Simulation summary

| crystal | space group | system | expt. | theory | remark | result |
|---|---|---|---|---|---|---|
| Zn₃BeS₂Se₂ | Cmm2 | - | - | AM05 | doubtful: it includes the strain energy of another functional's geometry | E_f -0.7 eV per atom |
| gurimite (barium orthovanadate) | - | ε_[11̄00] = +0.75%, uniaxial | - | DFT-r2SCAN | - | lowest zone-centre optic mode frequency (negative when imaginary) 39.56 1/cm; direction-averaged optical dielectric constant 3.674; zero-frequency electronic refractive index (directional average) 1.917 |
| Pt2Te3S | P-3m1 | - | - | r²SCAN+D3(BJ) | - | V/N 24 Å3/atom |
| TiSi3C4 | P3m1 | - | - | GFN1-xTB (tight binding) | without LO-TO splitting | highest Γ-point phonon frequency 790 1/cm |
| Nb₃Ge₅As | C2 | - | - | DFT (LDA) | - | E_f -0.4 eV per atom |
| GaAl3P3Sb | P3m1 | - | - | DFT-HSE06 | - | calculated E_gap 0.6 eV |
| Co2RhAl3 | Cmmm | - | - | BLYP | - | V/N 13 Å3/atom |
| SnTa₃ | Pm3̄n | - | volume = 18.36 Å³/atom (diffraction) | r²SCAN+SOC | - | V/N 19 Å3/atom |
| AlSc₂N₃ | Pmmm | - | - | PET-OMAD-S (machine-learned potential) | - | V/N 10 Å3/atom |
| CoPd3 | P4/mmm | -1% biaxial strain in the (001) plane | - | DFT-PBEsol | - | V/N 14 Å3/atom |
| TiLi₂K₂Te₄ | C222 | - | - | rev-vdW-DF2 | doubtful | CBM effective mass 1.32 mₑ |
| CsCl-type CoSi | Pm-3m | -2.25% biaxial strain in the (001) plane | - | DFT-r2SCAN | - | total magnetic moment per atom 0.4 μB per atom |
| PdAgZn | I4mm | - | - | AM05 | - | density of states N(E) averaged over approximately EF ± 0.2 eV 0.264 states/eV per atom; mean magnitude of the group velocity on the Fermi surface 9.474 10⁵ m/s |
| SnCa₃Sr₃S₈ | R3̄m | ε_[112̄0] = -1.5%, uniaxial | - | DFT-r2SCAN | - | lowest zone-centre optic mode frequency (negative when imaginary) 72.06 1/cm; direction-averaged optical dielectric constant 4.528; zero-frequency electronic refractive index (directional average) 2.128 |
| TaNb3As2P2 | Cm | - | - | DFT-r2SCAN | - | lowest zone-centre optic mode frequency (negative when imaginary) 134.6 1/cm |
| GaZnTaGe | I4̄m2 | - | - | MACE-MPA-0 (machine-learned potential) | - | E_f -0.1 eV per atom |
| magnesium oxide | Fm3̄m | +1.5% shear, axes [001] and [110] | - | DFT-r2SCAN | - | mean nearest-neighbour (NN) spacing 2.102 Å; smallest first-neighbour distance of magnesium 2.102 Å; d_max from Mg to its first coordination shell 2.102 Å |
| MgPb3Sn2Se6 | P3m1 | - | - | DFT-HSE06 | - | V/N 27 Å3/atom |
| BeHgMgSe3 | Imm2 | - | - | DFT-HSE06 | - | calculated minimum direct band gap 1.905 eV |
| LaO2 | I41/amd | - | - | AM05 | doubtful: it includes the strain energy of another functional's geometry | energy relative to the Immm phase 400.1 meV/atom |
| PbSr₃Te₄ | P4/mmm | - | - | RPA@r²SCAN | - | E_f -1.6 eV per atom |
| Au₃RbTe₂ | P3̄m1 | - | - | DFT (LDA) | doubtful: it relaxed to a cell whose proportions differ from the given one's by over 8% | E_f -0.2 eV per atom |
| Zr₃Ge₃Ta₂C₂ | Fmmm | - | - | DFT-HSE06 | doubtful: the cell and its end members may not have kept one structure | ΔE_mix vs. Pm3̄m Zr₃TaC and Pm3̄m Ge₃TaC -126.4 meV/atom |
| Zn₂CdBeO₄ | R3m | - | - | revM06 | - | calculated E_gap 3.8 eV |